Simulation summary

Calculations on ZnSe with r2SCAN yield a volume per atom of 22.7 Å^3/atom. Experimentally, ZnSe (F-43m) has a volume of 22.76 Å³/atom (diffraction).